How well do first-principles methods describe YbPd2Si (Pnma)?

Volume
- calculated, PBEsol: 16.94 Å³/atom
- calculated, r2SCAN: 17.36 Å³/atom
- calculated, PET-OMat-S (machine-learned potential): 17.27 Å³/atom
- expt.: 16.92 Å³/atom (298 K, diffraction)